Relaxed structures from a DFT study of K on Zr's site in Pb2ZrTiO6 (R3m)

They can include metastable forms and reference structures, such as a clean host or a free molecule. Learned potentials proposed many of the starting structures, and made any amorphous part.

A periodic cell (KO36Pb12Ti6Zr5, charge -3), relaxed in r2SCAN with forces of up to 0.24 eV/Å left:
60
Lattice="5.7339 -6.621 -4.7477 -2.867 8.2762 -4.7477 5.7339 6.621 4.7477" pbc="T T T"
O 3.022 0.128 -7.657
O 3.801 2.666 -7.56
Ti 2.857 1.681 -6.24
O 4.409 0.986 -5.329
O 7.21 5.876 -5.339
O 5.654 -1.664 -5.209
O 2.652 3.265 -5.203
O 4.339 5.722 -5.235
O 1.442 5.963 -5.186
Pb 5.794 3.354 -4.835
Zr 5.692 0.013 -3.885
Zr 2.894 4.947 -3.862
Zr 8.621 4.994 -3.904
O 6.038 1.859 -3.06
O 4.31 3.881 -2.898
O 6.997 4.303 -2.916
O 4.077 9.279 -2.867
O 4.1 -0.727 -2.83
O 1.254 4.319 -2.834
O 1.562 8.41 -2.756
O 7.096 -0.669 -2.656
O 3.279 6.572 -2.749
O 6.955 8.891 -2.641
Pb 6.022 -3.357 -2.535
Pb 8.456 1.539 -2.517
Pb 0.031 6.598 -2.5
Pb 5.751 6.648 -2.489
Pb 2.845 1.659 -2.331
Ti 5.766 3.324 -1.56
Ti 2.931 -1.694 -1.526
Ti 8.626 -1.626 -1.49
Ti -0.049 3.317 -1.502
Ti 2.867 8.235 -1.488
O 4.595 2.167 -0.808
O 2.51 -0.13 -0.672
O 1.439 2.631 -0.695
O 7.293 2.674 -0.592
O 5.535 4.921 -0.55
O 4.494 7.601 -0.575
O 4.34 12.18 -0.627
O 8.445 0.043 -0.472
O 7.297 7.21 -0.497
O 2.671 9.851 -0.494
O 10.164 2.381 -0.441
O 1.645 7.156 -0.443
Pb 0.208 0.139 -0.072
Pb 2.797 4.94 -0.098
Pb 8.518 4.96 -0.092
Pb 5.765 9.92 -0.078
Pb 5.754 -0.031 -0.038
Zr 5.702 6.636 0.843
Zr 8.639 1.635 0.878
K 3.053 1.68 0.977
O 7.08 5.499 1.819
O 8.643 3.414 1.871
O 2.598 3.748 1.921
O 4.1 5.932 1.891
O 5.857 8.387 1.862
O 4.292 10.645 1.918
Pb 5.921 3.364 2.252

A periodic cell (KO36Pb12Ti6Zr5, charge -1), relaxed in r2SCAN with forces of up to 0.17 eV/Å left:
60
Lattice="5.7339 -6.621 -4.7477 -2.867 8.2762 -4.7477 5.7339 6.621 4.7477" pbc="T T T"
O 3.925 2.505 -7.474
Ti 2.868 1.626 -6.175
O 5.698 -1.663 -5.272
O 4.196 5.833 -5.262
O 4.196 0.846 -5.171
O 2.698 3.288 -5.157
O 1.346 5.751 -5.207
O 7.055 5.833 -5.14
Pb 0.242 3.265 -4.859
Pb 5.8 3.299 -4.709
Zr 5.691 -0.004 -3.911
Zr 8.644 4.924 -3.905
Zr 2.913 4.969 -3.829
K 0.576 9.463 -3.308
O 7.034 4.143 -2.881
O 2.637 6.84 -2.881
O 3.94 9.183 -2.867
O 4.222 -0.856 -2.761
O 7.179 -0.77 -2.806
O 5.815 1.762 -2.809
O 1.28 4.231 -2.81
O 4.405 4.156 -2.829
O 8.497 6.642 -2.765
O 6.979 8.96 -2.684
Pb 6.051 -3.523 -2.563
Pb 6.034 6.609 -2.562
Pb 8.507 1.582 -2.466
Pb 0.097 6.277 -2.491
Pb 2.708 1.454 -2.353
Ti 2.946 -1.708 -1.499
Ti 8.68 -1.688 -1.524
Ti -0.086 3.191 -1.47
Ti 5.792 3.333 -1.499
Ti 2.968 8.184 -1.44
O 4.053 2.695 -0.72
O 7.509 2.709 -0.695
O 1.301 7.553 -0.662
O 2.693 -0.096 -0.598
O 2.63 9.913 -0.608
O 8.337 0.024 -0.508
O 1.394 2.572 -0.549
O 5.787 4.936 -0.494
O 7.079 7.419 -0.494
O 4.253 7.463 -0.465
O 4.277 12.355 -0.508
Pb 5.919 -0.294 -0.422
O 10.134 2.324 -0.418
Pb 8.512 4.899 -0.098
Pb 0.311 0.102 -0.002
O 5.22 2.209 -0.005
Pb 2.667 4.605 -0.035
Zr 8.537 1.597 0.898
Zr 5.682 6.573 0.882
O 8.442 3.387 1.9
O 7.189 5.71 1.897
O 5.828 8.365 1.916
O 2.698 3.514 1.997
O 4.212 5.791 2.046
O 4.296 10.66 1.988
Pb 5.947 3.405 2.289

A periodic cell (KO36Pb12Ti6Zr5, charge +1), relaxed in r2SCAN with forces of up to 0.15 eV/Å left:
60
Lattice="5.7339 -6.621 -4.7477 -2.867 8.2762 -4.7477 5.7339 6.621 4.7477" pbc="T T T"
O 3.871 2.457 -7.423
Pb 2.654 4.643 -7.303
Ti 2.899 1.586 -6.157
O 5.757 -1.637 -5.335
O 2.647 3.321 -5.174
O 1.328 5.755 -5.248
O 4.157 5.919 -5.215
O 4.131 0.811 -5.056
O 7.06 5.985 -5.078
Pb 5.788 3.149 -4.877
Pb 0.169 3.23 -4.878
Pb 5.674 -6.392 -4.724
Zr 5.757 -0.018 -3.91
Zr 2.898 4.911 -3.811
Zr 8.626 4.994 -3.849
K 0.359 9.462 -3.445
O 7.012 4.075 -3.062
O 7.021 9.033 -2.971
O 7.362 -0.868 -2.909
O 0.172 1.734 -2.85
O 1.242 4.241 -2.85
O 5.811 1.714 -2.808
O 2.551 6.815 -2.841
O 4.433 -0.973 -2.729
O 8.455 6.599 -2.66
O 4.246 4.021 -2.619
Pb 5.949 6.8 -2.628
O 4.246 8.899 -2.599
Pb 8.649 1.639 -2.483
Pb 0.13 6.32 -2.516
Pb 2.733 1.473 -2.381
Ti 5.887 3.454 -1.66
Ti 2.821 -1.749 -1.604
Ti 0.022 3.223 -1.496
Ti 8.421 -1.611 -1.443
Ti 2.955 8.136 -1.442
O 7.452 2.716 -0.787
O 2.47 10.032 -0.833
O 4.098 12.347 -0.754
O 2.913 -0.148 -0.706
O 1.192 7.661 -0.688
O 8.467 0.098 -0.604
O 1.493 2.579 -0.56
O 5.943 5.032 -0.634
O 6.927 7.626 -0.618
Pb 5.438 -0.363 -0.545
O 10.16 2.388 -0.498
O 4.071 7.375 -0.287
O 4.758 2.581 -0.224
Pb 8.666 4.852 -0.164
Pb 2.813 4.498 0.022
Zr 8.26 1.634 0.849
Zr 5.79 6.572 0.8
O 5.562 2.228 0.924
O 8.667 3.372 1.805
O 7.408 5.789 1.755
O 4.26 10.623 1.923
O 3.083 3.481 2.146
O 4.51 5.622 2.078
Pb 5.282 3.62 2.584

A periodic cell (KO36Pb12Ti6Zr5, atomic moments summing to 0.9 μB), relaxed in r2SCAN with forces of up to 0.45 eV/Å left:
60
Lattice="5.7339 -6.621 -4.7477 -2.867 8.2762 -4.7477 5.7339 6.621 4.7477" pbc="T T T"
O 3.901 2.486 -7.479
Ti 2.877 1.594 -6.179
O 4.148 5.89 -5.273
O 5.771 -1.672 -5.24
O 4.208 0.816 -5.174
O 2.725 3.287 -5.155
O 1.314 5.729 -5.176
O 7.013 5.79 -5.105
Pb 0.268 3.234 -4.886
Pb 5.808 3.323 -4.723
Zr 5.67 0.009 -3.89
Zr 8.667 4.925 -3.897
Zr 2.914 4.941 -3.819
K 0.541 9.437 -3.258
O 7.243 -0.733 -2.856
O 7.072 4.112 -2.882
O 4.463 4.188 -2.859
O 2.647 6.858 -2.911
O 3.915 9.192 -2.914
O 5.822 1.766 -2.806
O 1.323 4.217 -2.771
O 4.253 -0.883 -2.738
O 8.479 6.632 -2.749
O 6.96 8.973 -2.652
Pb 6.029 6.638 -2.582
Pb 6.006 -3.55 -2.547
Pb 8.492 1.521 -2.48
Pb 0.11 6.253 -2.488
Pb 2.632 1.431 -2.369
Ti 2.962 -1.701 -1.49
Ti 8.694 -1.705 -1.519
Ti -0.083 3.188 -1.465
Ti 5.864 3.357 -1.541
Ti 2.962 8.179 -1.436
O 4.089 2.718 -0.759
O 7.483 2.684 -0.693
O 1.327 7.563 -0.666
O 2.705 -0.088 -0.592
O 2.671 9.928 -0.623
O 8.344 0.015 -0.5
O 1.393 2.535 -0.542
O 5.829 4.913 -0.488
O 4.253 7.448 -0.467
O 7.081 7.428 -0.476
O 4.229 12.391 -0.539
O 10.131 2.355 -0.397
Pb 5.96 -0.302 -0.331
Pb 8.51 4.906 -0.094
Pb 0.333 0.103 -0.021
O 5.116 2.17 -0.006
Pb 2.571 4.617 0.006
Zr 8.557 1.609 0.884
Zr 5.677 6.554 0.876
O 8.419 3.384 1.916
O 7.232 5.749 1.88
O 5.837 8.352 1.926
O 2.664 3.503 2.017
O 4.343 10.702 1.998
O 4.247 5.763 2.078
Pb 5.98 3.368 2.305

A periodic cell (KO36Pb12Ti6Zr5, charge +1), relaxed in r2SCAN with forces of up to 0.14 eV/Å left:
60
Lattice="5.7339 -6.621 -4.7477 -2.867 8.2762 -4.7477 5.7339 6.621 4.7477" pbc="T T T"
O 4.076 1.692 -7.576
O 1.687 2.658 -7.575
Ti 2.847 1.689 -6.194
O 7.018 5.515 -5.388
O 1.354 5.597 -5.264
O 4.196 6.1 -5.264
O 5.932 -1.673 -5.183
O 4.086 0.586 -5.199
O 3.174 3.275 -5.24
Pb 5.725 3.326 -4.875
Zr 8.61 4.895 -3.972
Zr 5.683 0.109 -3.928
Zr 2.874 5.014 -3.92
O 4.81 4.636 -2.954
O 7.986 -2.668 -2.901
O 7.513 -0.044 -2.874
O 5.345 1.895 -2.945
O 7.503 3.456 -2.896
O 4.723 8.382 -2.897
O 2.221 9.292 -2.883
O 4.449 -1.084 -2.815
O 1.606 -0.72 -2.841
O 1.457 3.885 -2.846
O -1.254 4.47 -2.822
O 7.771 6.423 -2.803
O 2.611 6.658 -2.843
Pb 5.702 -3.194 -2.565
Pb 0.004 6.617 -2.624
Pb 2.838 1.623 -2.286
Pb 8.637 1.685 -2.284
Pb 5.713 6.573 -2.264
Ti 2.881 -1.681 -1.504
Ti 8.621 -1.64 -1.511
Ti 5.761 3.254 -1.53
Ti -0.009 3.442 -1.529
Ti 2.846 8.23 -1.527
O 8.947 0.127 -0.676
O 1.076 2.245 -0.695
O 4.24 2.846 -0.687
O 4.25 7.086 -0.65
O 3.087 -0.125 -0.612
O 9.792 2.721 -0.629
O 6.069 4.987 -0.617
O 1.266 7.71 -0.649
O 7.017 2.225 -0.526
O 6.951 7.657 -0.529
O 3.234 9.84 -0.509
O 4.224 12.559 -0.485
Pb 5.671 -0.008 -0.138
Pb 0.147 0.051 -0.125
Pb 2.867 4.924 -0.146
Pb 8.602 4.995 -0.133
Pb 5.713 9.934 -0.148
Zr 8.694 1.587 0.912
Zr 5.706 6.597 0.921
K 2.854 1.706 1.146
O 4.362 5.471 1.842
O 5.032 8.373 1.796
O 8.353 3.297 1.926
Pb 5.807 3.321 2.176

A periodic cell (KO36Pb12Ti6Zr5, charge -2, atomic moments summing to 0.9 μB), relaxed in r2SCAN with forces of up to 0.23 eV/Å left:
60
Lattice="5.7339 -6.621 -4.7477 -2.867 8.2762 -4.7477 5.7339 6.621 4.7477" pbc="T T T"
O 3.034 0.129 -7.675
O 3.693 2.706 -7.559
Ti 2.868 1.681 -6.229
O 4.388 1.013 -5.314
O 4.344 5.678 -5.275
O 7.212 5.898 -5.341
O 5.612 -1.654 -5.202
O 2.574 3.227 -5.161
O 1.458 5.988 -5.168
Pb 5.786 3.384 -4.837
Zr 5.719 0.037 -3.905
Zr 2.906 4.914 -3.905
Zr 8.625 5.002 -3.921
O 6.061 1.893 -3.036
O 0.171 1.789 -2.875
O 4.27 3.85 -2.888
O 6.911 4.443 -2.919
O 4.042 9.352 -2.851
O 4.119 -0.706 -2.82
O 1.268 4.412 -2.806
O 3.489 6.601 -2.787
O 1.629 8.23 -2.808
O 6.864 8.751 -2.665
Pb 6.035 -3.272 -2.622
O 7.069 -0.683 -2.637
Pb 8.477 1.513 -2.528
Pb -0.006 6.511 -2.542
Pb 5.791 6.628 -2.387
Pb 2.844 1.647 -2.305
Ti 2.943 -1.682 -1.528
Ti 8.626 -1.628 -1.505
Ti -0.047 3.305 -1.487
Ti 5.741 3.307 -1.547
Ti 2.891 8.238 -1.469
O 2.492 -0.137 -0.661
O 4.568 2.205 -0.739
O 1.464 2.69 -0.664
O 7.29 2.702 -0.593
O 5.485 4.946 -0.561
O 7.276 7.142 -0.551
O 4.527 7.651 -0.562
O 4.339 12.172 -0.632
O 8.432 0.047 -0.488
O 2.606 9.854 -0.494
O 10.18 2.369 -0.428
O 1.686 7.161 -0.415
Pb 2.842 4.869 -0.161
Pb 5.768 -0.046 -0.086
Pb 0.159 0.102 -0.074
Pb 8.575 4.963 -0.089
Pb 5.754 9.925 -0.1
Zr 8.595 1.642 0.87
Zr 5.71 6.641 0.879
K 3.044 1.582 1.08
O 7.096 5.492 1.813
O 8.696 3.401 1.885
O 2.644 3.755 1.877
O 4.108 5.962 1.909
O 4.28 10.646 1.918
Pb 5.898 3.379 2.225

A periodic cell (KO36Pb12Ti6Zr5, charge +1), relaxed in HSE06:
60
Lattice="5.7339 -6.621 -4.7477 -2.867 8.2762 -4.7477 5.7339 6.621 4.7477" pbc="T T T"
O 3.846 2.464 -7.417
Pb 2.643 4.622 -7.257
Ti 2.93 1.584 -6.141
O 5.763 -1.643 -5.333
O 1.308 5.759 -5.271
O 2.659 3.326 -5.172
O 4.116 5.945 -5.219
O 4.158 0.81 -5.081
O 7.024 5.962 -5.084
Pb 5.834 3.121 -4.837
Pb 0.179 3.229 -4.841
Pb 5.658 -6.396 -4.692
Zr 5.769 -0.022 -3.892
Zr 2.915 4.897 -3.786
Zr 8.631 5.009 -3.849
K 0.339 9.471 -3.448
O 1.705 -0.796 -3.024
O 7.057 4.054 -3.045
O 7.003 9.061 -2.989
O 7.354 -0.87 -2.891
O 0.177 1.733 -2.866
O 1.262 4.228 -2.856
O 5.819 1.715 -2.83
O 2.558 6.789 -2.837
O 4.427 -0.969 -2.734
O 8.461 6.624 -2.694
O 4.295 4.042 -2.648
Pb 5.963 6.818 -2.603
O 4.224 8.881 -2.641
Pb 8.628 1.644 -2.457
Pb 0.153 6.3 -2.481
Pb 2.72 1.452 -2.349
Pb 2.365 11.872 -2.135
Ti 2.805 -1.753 -1.605
Ti 5.907 3.481 -1.638
Ti 0.021 3.218 -1.488
Ti 8.385 -1.62 -1.416
Ti 2.972 8.116 -1.45
O 2.478 10.023 -0.853
O 7.429 2.691 -0.783
O 4.056 12.364 -0.791
O 2.879 -0.175 -0.713
O 5.993 5.048 -0.663
O 1.234 7.635 -0.668
O 8.467 0.09 -0.615
O 1.464 2.571 -0.576
O 6.959 7.632 -0.626
Pb 5.419 -0.397 -0.534
O 10.147 2.403 -0.546
O 4.107 7.382 -0.332
O 4.745 2.647 -0.216
Pb 8.677 4.837 -0.135
Pb 2.794 4.494 0.068
Zr 5.814 6.583 0.801
Zr 8.246 1.625 0.856
O 5.516 2.305 0.921
O 8.633 3.379 1.787
O 4.292 10.656 1.88
O 4.554 5.568 2.024
O 3.037 3.498 2.161

A periodic cell (KO36Pb12Ti6Zr5, charge -1), relaxed in HSE06 with forces of up to 0.13 eV/Å left:
60
Lattice="5.7339 -6.621 -4.7477 -2.867 8.2762 -4.7477 5.7339 6.621 4.7477" pbc="T T T"
O 3.907 2.509 -7.465
Pb 3.184 4.749 -7.272
Ti 2.886 1.627 -6.158
O 5.702 -1.66 -5.281
O 4.194 5.852 -5.268
O 4.192 0.849 -5.183
O 2.699 3.289 -5.164
O 1.348 5.766 -5.222
O 7.063 5.823 -5.178
Pb 0.251 3.26 -4.819
Pb 5.799 3.296 -4.677
Zr 5.678 -0.004 -3.894
Zr 8.658 4.921 -3.898
Zr 2.928 4.97 -3.829
K 0.552 9.474 -3.308
O 7.05 4.127 -2.891
O 4.416 4.162 -2.852
O 2.652 6.824 -2.881
O 3.951 9.161 -2.882
O 4.206 -0.863 -2.783
O 7.169 -0.752 -2.821
O 5.798 1.768 -2.833
O 1.286 4.236 -2.827
O 8.487 6.642 -2.785
O 6.973 8.953 -2.716
Pb 0.119 6.272 -2.458
Pb 6.057 6.627 -2.539
Pb 8.498 1.585 -2.438
Pb 2.697 1.449 -2.323
Ti 2.954 -1.708 -1.485
Ti 8.699 -1.7 -1.524
Ti -0.094 3.183 -1.457
Ti 5.791 3.349 -1.486
Ti 2.98 8.177 -1.429
O 4.057 2.731 -0.738
O 7.482 2.696 -0.69
O 1.323 7.548 -0.669
O 2.688 -0.108 -0.61
O 1.365 2.566 -0.569
O 2.671 9.902 -0.613
O 8.355 0.014 -0.524
O 5.793 4.939 -0.514
O 7.082 7.434 -0.505
O 4.248 7.456 -0.473
O 4.273 12.364 -0.516
Pb 5.955 -0.301 -0.378
O 10.119 2.347 -0.431
Pb 8.515 4.885 -0.059
Pb 0.295 0.082 0.028
O 5.18 2.234 -0.04
Pb 2.658 4.633 -0.003
Zr 8.529 1.59 0.897
Zr 5.686 6.572 0.886
O 8.434 3.382 1.901
O 7.181 5.708 1.881
O 5.806 8.357 1.91
O 2.666 3.527 2.001
O 4.206 5.772 2.01
O 4.309 10.667 1.973
Pb 5.966 3.394 2.318

A periodic cell (KO36Pb12Ti6Zr5, charge -3), relaxed in HSE06 with forces of up to 0.13 eV/Å left:
60
Lattice="5.7339 -6.621 -4.7477 -2.867 8.2762 -4.7477 5.7339 6.621 4.7477" pbc="T T T"
O 3.821 2.629 -7.536
Ti 2.861 1.682 -6.222
O 4.375 0.938 -5.341
O 4.31 5.758 -5.267
O 7.187 5.858 -5.348
O 5.674 -1.661 -5.232
O 2.697 3.263 -5.222
O 1.409 5.911 -5.208
Pb 0.043 3.32 -4.755
Pb 5.794 3.343 -4.771
Pb 2.915 8.254 -4.702
Zr 5.683 -0.009 -3.882
Zr 2.901 4.95 -3.874
Zr 8.627 4.99 -3.896
O 5.973 1.827 -3.044
O 4.103 -0.787 -2.86
O 4.359 3.944 -2.932
O 7.035 4.239 -2.932
O 1.282 4.266 -2.86
O 8.74 6.742 -2.923
O 4.119 9.204 -2.893
O 3.223 6.585 -2.792
O 7.124 -0.663 -2.703
O 1.595 8.475 -2.734
O 6.995 8.905 -2.693
Pb 6.045 -3.385 -2.531
Pb 8.416 1.516 -2.482
Pb 5.729 6.679 -2.454
Pb 0.09 6.593 -2.442
Pb 2.839 1.677 -2.293
Ti 5.766 3.336 -1.553
Ti 2.945 -1.696 -1.523
Ti 8.627 -1.644 -1.48
Ti -0.062 3.316 -1.487
Ti 2.855 8.253 -1.467
O 4.53 2.288 -0.811
O 2.548 -0.143 -0.691
O 1.397 2.608 -0.705
O 7.254 2.601 -0.618
O 5.605 4.93 -0.57
O 4.462 7.53 -0.598
O 4.307 12.239 -0.634
O 8.476 0.047 -0.512
O 10.124 2.431 -0.466
O 1.602 7.197 -0.471
O 7.263 7.257 -0.513
O 2.744 9.849 -0.501
Pb 0.213 0.094 -0.011
Pb 2.814 4.989 -0.033
Pb 8.501 4.969 -0.046
Zr 5.696 6.657 0.848
Zr 8.65 1.63 0.874
K 3.04 1.678 0.982
O 7.081 5.532 1.806
O 5.807 8.402 1.847
O 8.572 3.405 1.856
O 2.589 3.752 1.931
O 4.117 5.884 1.87
O 4.338 10.693 1.889
Pb 5.964 3.392 2.261

A periodic cell (KO36Pb12Ti6Zr5, charge -2, net moment 1 μB), relaxed in HSE06 with forces of up to 0.10 eV/Å left:
60
Lattice="5.7339 -6.621 -4.7477 -2.867 8.2762 -4.7477 5.7339 6.621 4.7477" pbc="T T T"
O 3.82 2.63 -7.535
Ti 2.877 1.686 -6.227
O 5.666 -1.651 -5.262
O 4.327 0.921 -5.327
O 4.284 5.778 -5.285
O 7.157 5.872 -5.326
O 2.681 3.258 -5.192
O 1.408 5.903 -5.222
Pb 0.054 3.31 -4.784
Pb 5.755 3.347 -4.723
Zr 5.7 0.014 -3.915
Zr 2.882 4.925 -3.936
Zr 8.598 4.981 -3.933
K 0.294 9.83 -3.585
O 5.892 1.829 -2.995
O 4.12 -0.779 -2.859
O 4.329 4.02 -2.9
O 7.01 4.239 -2.932
O 1.271 4.306 -2.856
O 8.661 6.724 -2.926
O 1.702 8.099 -2.907
O 4.08 9.263 -2.919
O 3.19 6.645 -2.774
O 7.104 -0.682 -2.708
O 6.969 8.908 -2.69
Pb 6.07 -3.357 -2.605
Pb 8.425 1.509 -2.501
Pb -0.04 6.387 -2.514
Pb 5.873 6.703 -2.458
Pb 2.871 1.665 -2.239
Ti 2.954 -1.671 -1.522
Ti 8.641 -1.646 -1.502
Ti -0.052 3.269 -1.489
Ti 5.752 3.355 -1.515
Ti 2.905 8.224 -1.421
O 2.576 -0.119 -0.663
O 4.484 2.358 -0.734
O 1.399 2.614 -0.638
O 7.232 2.599 -0.616
O 4.452 7.583 -0.58
O 2.665 9.883 -0.601
O 4.308 12.257 -0.623
O 8.451 0.05 -0.514
O 10.118 2.427 -0.478
O 5.601 4.951 -0.535
O 7.224 7.26 -0.544
O 1.618 7.283 -0.421
Pb 5.89 0 -0.144
Pb 2.844 4.89 -0.057
Pb 0.242 0.109 -0.031
Pb 8.541 4.999 -0.038
Zr 8.633 1.643 0.875
Zr 5.705 6.649 0.863
O 7.103 5.587 1.828
O 8.55 3.425 1.852
O 2.622 3.716 1.908
O 4.108 5.91 1.878
O 5.826 8.415 1.861
O 4.321 10.7 1.869
Pb 6.017 3.387 2.223

A periodic cell (KO36Pb12Ti6Zr5, net moment 1 μB), relaxed in HSE06 with forces of up to 0.17 eV/Å left:
60
Lattice="5.7339 -6.621 -4.7477 -2.867 8.2762 -4.7477 5.7339 6.621 4.7477" pbc="T T T"
O 3.882 2.493 -7.463
Pb 3.147 4.724 -7.259
Ti 2.887 1.606 -6.166
O 4.162 5.893 -5.263
O 5.769 -1.661 -5.247
O 4.198 0.832 -5.184
O 2.722 3.294 -5.163
O 1.335 5.758 -5.2
O 7.047 5.787 -5.152
Pb 0.279 3.234 -4.838
Pb 5.807 3.3 -4.701
Zr 5.654 0.022 -3.873
Zr 8.685 4.918 -3.886
Zr 2.935 4.948 -3.812
K 0.505 9.442 -3.265
O 7.223 -0.725 -2.877
O 7.081 4.108 -2.886
O 4.478 4.18 -2.891
O 2.667 6.834 -2.895
O 3.936 9.167 -2.917
O 4.223 -0.89 -2.771
O 5.809 1.772 -2.824
O 1.323 4.214 -2.799
O 8.482 6.638 -2.772
O 6.954 8.963 -2.691
Pb 6.065 6.679 -2.564
Pb 8.494 1.499 -2.463
Pb 0.137 6.231 -2.467
Pb 2.575 1.402 -2.36
Ti 5.899 3.395 -1.553
Ti 2.972 -1.705 -1.479
Ti 8.711 -1.725 -1.51
Ti -0.089 3.176 -1.447
Ti 2.971 8.177 -1.424
O 4.107 2.748 -0.762
O 7.46 2.667 -0.699
O 1.345 7.558 -0.671
O 2.683 -0.113 -0.603
O 1.359 2.531 -0.563
O 2.712 9.921 -0.619
O 8.371 0.011 -0.514
O 5.832 4.917 -0.513
O 4.243 7.44 -0.474
O 7.075 7.445 -0.49
O 4.24 12.383 -0.534
O 10.113 2.373 -0.411
Pb 5.99 -0.322 -0.304
Pb 0.309 0.08 0.015
O 5.062 2.235 -0.027
Pb 8.535 4.895 -0.04
Pb 2.541 4.679 0.053
Zr 8.546 1.605 0.886
Zr 5.668 6.549 0.874
O 8.416 3.384 1.91
O 7.216 5.758 1.866
O 5.822 8.339 1.923
O 2.64 3.514 2.033
O 4.221 5.745 2.033
O 4.35 10.702 1.985
Pb 6.006 3.343 2.344

A periodic cell (KO36Pb12Ti6Zr5, charge +1), relaxed in HSE06 with forces of up to 0.11 eV/Å left:
60
Lattice="5.7339 -6.621 -4.7477 -2.867 8.2762 -4.7477 5.7339 6.621 4.7477" pbc="T T T"
O 4.066 1.687 -7.556
O 1.703 2.662 -7.591
Ti 2.855 1.715 -6.172
O 7.019 5.51 -5.416
O 1.354 5.614 -5.268
O 4.198 6.086 -5.281
O 5.917 -1.674 -5.19
O 4.094 0.604 -5.202
O 3.163 3.274 -5.23
Pb 5.69 3.336 -4.844
Zr 8.605 4.872 -3.964
Zr 5.681 0.13 -3.923
Zr 2.859 5.027 -3.905
O 5.338 1.913 -2.959
O 4.804 4.656 -2.96
O 7.989 -2.654 -2.895
O 1.596 -0.736 -2.857
O 7.508 0.006 -2.912
O 7.527 3.425 -2.902
O 1.443 3.898 -2.852
O 2.616 6.66 -2.855
O 4.765 8.363 -2.927
O 2.239 9.277 -2.88
O 4.456 -1.06 -2.815
O -1.253 4.465 -2.836
O 7.722 6.375 -2.846
Pb -0.021 6.623 -2.594
Pb 5.705 -3.152 -2.536
Pb 2.834 1.627 -2.26
Pb 8.648 1.675 -2.267
Pb 5.711 6.563 -2.25
Ti 2.87 -1.682 -1.479
Ti 8.632 -1.667 -1.505
Ti 5.765 3.246 -1.511
Ti -0.008 3.454 -1.51
Ti 2.833 8.238 -1.529
O 8.937 0.114 -0.695
O 1.063 2.261 -0.715
O 4.261 2.835 -0.702
O 4.258 7.088 -0.673
O 1.274 7.712 -0.671
O 3.046 -0.139 -0.623
O 9.789 2.708 -0.649
O 6.068 4.983 -0.632
O 7.018 2.221 -0.537
O 6.97 7.648 -0.546
O 3.237 9.845 -0.529
O 4.221 12.543 -0.498
Pb 5.698 -0.013 -0.104
Pb 0.156 0.062 -0.082
Pb 2.877 4.94 -0.107
Pb 8.6 5.005 -0.091
Pb 5.709 9.933 -0.115
Zr 8.717 1.581 0.91
Zr 5.703 6.587 0.907
K 2.862 1.706 1.162
O 4.366 5.47 1.818
O 5.006 8.346 1.772
O 8.37 3.29 1.916
Pb 5.832 3.316 2.203

A periodic cell (KO36Pb12Ti6Zr5, charge -2, net moment 1 μB), relaxed in HSE06 with forces of up to 0.16 eV/Å left:
60
Lattice="5.7339 -6.621 -4.7477 -2.867 8.2762 -4.7477 5.7339 6.621 4.7477" pbc="T T T"
O 3.042 0.125 -7.689
O 3.699 2.688 -7.547
Ti 2.875 1.68 -6.218
O 7.198 5.888 -5.357
O 4.358 0.991 -5.312
O 4.329 5.685 -5.304
O 5.627 -1.656 -5.215
O 2.597 3.231 -5.179
O 1.442 5.979 -5.174
Pb 0.024 3.306 -4.802
Pb 5.802 3.367 -4.783
Zr 5.715 0.022 -3.893
Zr 2.916 4.908 -3.91
Zr 8.622 5.006 -3.907
O 6.031 1.873 -3.028
O 0.15 1.794 -2.892
O 4.281 3.855 -2.917
O 6.922 4.427 -2.927
O 4.051 9.343 -2.886
O 4.119 -0.727 -2.84
O 1.283 4.405 -2.821
O 3.522 6.595 -2.811
O 1.651 8.246 -2.811
O 7.08 -0.687 -2.674
O 6.861 8.735 -2.701
Pb 6.042 -3.278 -2.598
Pb 8.461 1.495 -2.504
Pb 0.031 6.501 -2.506
Pb 5.777 6.652 -2.351
Pb 2.841 1.654 -2.279
Ti 2.957 -1.683 -1.515
Ti 8.629 -1.642 -1.496
Ti -0.056 3.305 -1.469
Ti 5.741 3.315 -1.538
Ti 2.875 8.246 -1.459
O 2.529 -0.146 -0.67
O 4.539 2.272 -0.743
O 1.433 2.674 -0.673
O 7.267 2.673 -0.612
O 5.502 4.96 -0.588
O 7.255 7.172 -0.567
O 4.512 7.635 -0.576
O 4.324 12.204 -0.637
O 8.448 0.045 -0.518
O 10.158 2.392 -0.452
O 2.638 9.853 -0.51
O 1.655 7.189 -0.448
Pb 2.835 4.884 -0.116
Pb 5.787 -0.035 -0.042
Pb 0.165 0.083 -0.039
Pb 8.562 4.963 -0.041
Zr 8.591 1.639 0.868
Zr 5.705 6.648 0.884
K 3.046 1.583 1.089
O 7.094 5.514 1.803
O 8.676 3.397 1.876
O 2.639 3.753 1.883
O 4.114 5.946 1.887
O 4.293 10.664 1.906
Pb 5.926 3.395 2.254
